Computed values

In2GaAlSb4 in P-4m2 | SevenNet-l3i5 (machine-learned potential) (remark: without LO-TO splitting) | highest zone-center phonon frequency: 270 cm-1
tetragonal LaYAl2O6 in No. 123, +0.8% uniaxial strain along [001] | SevenNet-l3i5 (machine-learned potential) (remark: without LO-TO splitting) | highest zone-center phonon frequency: 751 cm-1
zinc blende ZnS, +2% biaxial strain in the (001) plane | LDA (remark: without LO-TO splitting) | highest zone-center phonon frequency: 286 cm-1; vs expt.: unstrained ZnS (F-43m): highest zone-centre phonon 278 cm⁻¹ (at 16 K, by Raman scattering)
hexagonal TaLuS2 in No. 187 | PBEsol (remark: without LO-TO splitting) | highest zone-center phonon frequency: 414 cm-1
orthorhombic CdHgPCl in No. 25, -2.4% biaxial strain in the (010) plane | PBE+D3(BJ) (remark: without LO-TO splitting) | highest zone-center phonon frequency: 372 cm-1
orthorhombic ScHf2NbO8 in No. 35 | MACE-MPA-0 (machine-learned potential) (remark: without LO-TO splitting) | highest zone-center phonon frequency: 760 cm-1
rhombohedral NaLaS2 in No. 166 | MACE-MPA-0 (machine-learned potential) (remark: without LO-TO splitting) | highest zone-center phonon frequency: 233 cm-1
orthorhombic W2MoSi6 in No. 21, -2.4% biaxial strain in the (010) plane | LDA (remark: without LO-TO splitting) | highest zone-center phonon frequency: 463 cm-1
In2GaPAs2 in P3m1 | PBE (remark: without LO-TO splitting) | highest zone-center phonon frequency: 302 cm-1
rhombohedral MoCo2NiSi8 in No. 160 | SevenNet-l3i5 (machine-learned potential) (remark: without LO-TO splitting) | highest zone-center phonon frequency: 440 cm-1
rutile SnO2, +2% biaxial strain in the (110) plane, other dimensions held | SevenNet-0 (machine-learned potential) (remark: without LO-TO splitting) | highest zone-center phonon frequency: 655 cm-1; vs expt.: unstrained SnO2 (rutile, P42/mnm): highest zone-centre phonon 776 cm⁻¹ (B2g Raman)
cubic Hf3InN4 in No. 221 | PET-OMat-S (machine-learned potential) (remark: without LO-TO splitting) | highest zone-center phonon frequency: 473 cm-1
orthorhombic Fe3Co2Ni in No. 65 | MACE-MPA-0 (machine-learned potential) (remark: without LO-TO splitting) | highest zone-center phonon frequency: 249 cm-1
palmierite-type Sr3P2O8, +1.6% biaxial strain in the (0001) plane, other dimensions held | LDA (remark: without LO-TO splitting) | highest zone-center phonon frequency: 1045 cm-1; vs expt.: unstrained Sr3P2O8 (R-3m): highest zone-centre phonon 1071 cm⁻¹ (powder, Raman)
monoclinic Si2GeO6 in No. 5, +1.6% biaxial strain in the (010) plane | rigid-ion Morse (force field) (remark: without LO-TO splitting) | highest zone-center phonon frequency: 1051 cm-1
zinc-blende CdTe | SevenNet-0 (machine-learned potential) (remark: without LO-TO splitting) | highest zone-center phonon frequency: 127 cm-1; vs expt.: highest zone-centre phonon 141 cm⁻¹ (Raman scattering)